DFT results

[r2SCAN] Rh2MnRe in P4/mmm: average volume per atom = 14.0 Å³/atom
[r2SCAN] HgSrBaF6 in P3m1: average volume per atom = 16.7 Å³/atom
[r2SCAN+rVV10] low-temperature monoclinic BiPO4: average volume per atom = 12.2 Å³/atom [observed: BiPO4 (P21/m): volume 13.44 Å³/atom (diffraction)]
[r2SCAN] Hg4OF6 in P-43m: average volume per atom = 16.0 Å³/atom [observed: Hg4OF6 (P63mc): volume 14.19 Å³/atom (diffraction)]
[HSE06] Al2LiNaO4 in R-3m: average volume per atom = 8.7 Å³/atom
[r2SCAN] AlLi3Te3 in Pm: average volume per atom = 26.8 Å³/atom
[r2SCAN] Sn2AuPd in Pnnm: average volume per atom = 21.4 Å³/atom
[r2SCAN] UIrGa in P-62m: average volume per atom = 18.9 Å³/atom